Q: What does PBEsol give for HZO (No. 115) (+1.5% isotropic strain within the (001) plane)?
A: The volume is 11.3 Å³/atom.

Q: What does r2SCAN give for hcp calcium?
A: The volume is 43.5 Å³/atom.
Experimentally, Ca (Fm-3m) has a volume of 43.63 Å³/atom (299 K, diffraction).